[vdW-DF-C09] Ti2IrCu (P4/mmm) (remark: doubtful: it includes the strain energy of another functional's geometry): formation energy from the elements = -0.5 eV/atom
[DFT (PBEsol)] indium(II) sulfide, atomically thin sheet, +1.5% in-plane biaxial strain (remark: without LO-TO splitting): highest Γ-point phonon frequency = 281 cm^-1
[DFT (PBEsol)] ZrSi₅N₈ (Pm, #6): electron band mass = 1.09 mₑ
[DFT-LDA] Hg₂MgPAs (P3m1, #156): C33 = 103.7 GPa, C44 = 23.21 GPa
[MACE-MPA-0 (machine-learned potential)] Al₆GaAs₆P (R3m, #160): Hill-averaged shear modulus G_H = 36.45 GPa, Hill Young's modulus E_H = 95.59 GPa, C11 = 142.1 GPa, C12 = 60.51 GPa, C13 = 51.03 GPa, C33 = 149.6 GPa
[HSE06 hybrid DFT] Zr₂BiNaO₆ (R3, #146): computed direct gap E_g,dir = 4.465 eV
[HSE06 hybrid DFT] ordered Cd₀.₅Mg₀.₅SnO₃ (R3, #146), under biaxial strain of +1.2% in the (11-20) plane: computed direct gap E_g,dir = 3.159 eV
[DFT (PBE)] LaGeAs (I-4m2, #119): near-Fermi-level density of states (DOS, window half-width ≈ 0.2 eV) = 0.494 states/eV per atom
[r2SCAN meta-GGA] Ga₃Al₄N₅As₂ (R3m, #160): computed E_g = 0.0 eV
[DFT (PBEsol)] ordered Ga₀.₅Sc₀.₅N (P3m1, #156), using the GaAlN₂ cell parameters: static relative permittivity = 11
[MACE-MPA-0+D3(BJ) (machine-learned potential)] anhydrous sodium sulfate-V, under biaxial strain of +3% in the (001) plane: volume per atom = 13 Å³/atom; vs experiment: unstrained Na2SO4 (Fddd): volume 12.67 Å³/atom (diffraction)
[DFT (PBE)] SnCu₂Bi (Pmmn, #59): volume per atom = 22 Å³/atom
[DFT-LDA] SnAg (P6₃/mmc, #194): volume per atom = 22 Å³/atom
[DFT (PBE)] Cu₂HgCa₃O₆ (P2/m, #10): theoretical density = 5.719 g/cc, mean nearest-neighbour distance = 2.073 Å, cell parameter a = 5.114 Å, unit-cell edge length b = 4.058 Å, c-axis lattice parameter = 7.641 Å, conventional unit-cell parameter β = 95.12 degrees
[r2SCAN meta-GGA] SnAu₄Sb (R3, #146), pressure: 6 GPa: near-Fermi-level density of states (DOS, window half-width ≈ 0.2 eV) = 0.341 states/eV per atom
[DFT-LDA] PtSnSe₄, atomically thin sheet, +2% in-plane biaxial strain: electron affinity = 5.0 eV